First-principles data

According to HSE06, Y2P4O13 (C2221) has a calculated bandgap of 7.61 eV. According to r2SCAN, MnPt2Se6 (P-31m) has a bulk elastic modulus of 26 GPa. According to r²SCAN+U, cobalt(II) chromate (CoCrO4) (Cmcm) has a magnetic moment of 0.00 μB/atom. According to r2SCAN, the (041) surface of Mn2FeSn3 (Cmmm) has a surface energy γ of 1.10 J m-2. According to r²SCAN+rVV10, the (101) surface of Tl3PmS3 (P21/m) has a surface energy γ of 0.25 J m-2. In the lab, CaMgSi (Pnma) shows a volume of 22.93 Å³/atom (296 K, diffraction). According to r2SCAN, CaMgSi (P4/nmm) has a volume of 23.3 A^3/atom. At the a learned potential, quasi-harmonic to first order, on a structure that the potential relaxed and DFT didn't level, ScAlCO (R-3m) shows a mean linear thermal expansivity at 300 K calculated with a machine-learned force field (MLFF) of 5.2 ×10⁻⁶ K⁻¹, a MLIP-predicted mean CLTE, 300 K to 1000 K of 6.9 ×10⁻⁶ K⁻¹, a Grüneisen parameter γ at 300 K (MLIP) of 1.13, a constant-volume temperature derivative of pressure at 300 K from a machine-learned force field of 2.84 MPa/K, an a-axis CTE at 300 K (MLIP) of 6.7 ×10⁻⁶ K⁻¹ and a linear thermal expansion coefficient along the b axis at 300 K from a machine-learned potential of 6.7 ×10⁻⁶ K⁻¹. According to HSE06, Sr3CaSi4O12 (C2) has a calculated bandgap of 6.20 eV. Experimentally, GeS2 (phase not stated) has a density of 3.01 g/cm³ and a cohesive energy of 3.63 eV per atom (heats of formation). At the r²SCAN+rVV10 level, 1T-GeS2 (P-3m1) shows a calculated density of 3.82 g/cm^3, a signed distance to the hull of all other phases (positive above) of 114 meV atom⁻¹ and an E_coh of 3.69 eV atom⁻¹. According to r2SCAN, Ho5Ir2O12 (C2/m) (NM calculation) has a volume of 13.0 A^3/atom. According to r2SCAN, the (10-10) surface of Co2CuGe2 (P3m1) has a surface energy γ of 1.35 J m-2. According to r²SCAN+rVV10, CaB2C2 (I4/mcm) has an E_form of -0.44 eV atom⁻¹. In experiments on Fe2P (P-62m), the saturation moment per atom is 0.98 μB (hexagonal). At the r2SCAN level, barringerite (diiron phosphide) shows a magnetic moment of 1.05 μB/atom. According to r²SCAN+U, La2MnTiO6 (P21/c) has a shear modulus of 72 GPa and an elastic modulus of 188 GPa. At the r²SCAN+rVV10 level, K3TeCl (P21/m) shows a volume of 38.9 A^3/atom. Experimentally, NiRhAs (P4/nmm) has a volume of 12.93 Å³/atom (diffraction). According to r2SCAN, NiRhAs (P4/nmm) has a volume of 13.1 A^3/atom. In the lab, CrF3 (R-3c) shows a formation enthalpy of -277 kcal/mol (298 K). At the r²SCAN+rVV10 level, CrF3 (R-3c) shows an E_form of -3.13 eV atom⁻¹. According to r2SCAN, RuIrO4 (Cmmm) has a volume of 10.5 A^3/atom. At the diffusion Monte Carlo on cohesion (with LDA's fixed nodes, against r²SCAN+rVV10) level, Ruddlesden-Popper Ba3Zr2S7 (I4/mmm) shows a DMC correction to the cohesive energy of -0.15 eV atom⁻¹. At the AFQMC on cohesion (with the RPA's size correction) level, LiTl2GaF6 (Fm-3m) shows a cohesive energy from auxiliary-field quantum Monte Carlo of 4.018 eV atom⁻¹ and a proportion of the cohesion energy arising from correlation effects of 34 %. According to r2SCAN, the (111) surface of NiIn5 (Pmma) (NM calculation) has a surface energy γ of 0.52 J m-2. At the r2SCAN level, the (110) surface of Ca4Al6O13 (I-43m) shows an IP of 4.81 eV. According to a fit to the RPA's screening (on r²SCAN's bands), alpha-zinc pyrovanadate has a range-separation parameter μ of 1.32 Å⁻¹. At the HSE06 level, Mn3Se2S4 (P21/c) shows a calculated bandgap of 1.84 eV. According to r2SCAN, BaZnGe (P63/mmc) has a resistivity–mean free path product of 71.4 10⁻¹⁶ Ω m², a ρλ along the best axis of 55.6 10⁻¹⁶ Ω m², a resistivity × electron MFP, worst axis of 164.6 10⁻¹⁶ Ω m² and a majority-minus-minority spin polarisation of the current of 0.00 %. At the r²SCAN+rVV10 level, LaPdGa3 (I-4m2) shows a bulk elastic modulus of 97 GPa. At the r2SCAN level, ScAl2CON (R-3m) shows a calculated density of 3.51 g/cm^3, a signed distance to the hull of all other phases (positive above) of 24 meV atom⁻¹ and an E_coh of 6.22 eV atom⁻¹. At the r2SCAN level, K3Cr11S18 (C2/m) shows a calculated density of 3.48 g/cm^3, a signed distance to the hull of all other phases (positive above) of -3 meV atom⁻¹ and an E_coh of 4.11 eV atom⁻¹. At the r2SCAN level, Ni3Zn (I4/mmm) shows a bulk elastic modulus of 192 GPa. According to r2SCAN, the (001) surface of K2NiH5 (P4/mmm) has a surface energy γ of 0.33 J m-2. According to r2SCAN, the (100) surface of Ni2Ge (Pnma) (no spin) has a WF of 4.80 eV. At the r2SCAN level, V2AlN (P63/mmc) shows a max. atomic moment of 0.72 μB, a μ_0M of 0.00 T, a magnitude of the spin polarization at the Fermi level of 0.00 % and an energetic preference for ferromagnetism over the lowest-lying alternative ordering of -14 meV per magnetic atom.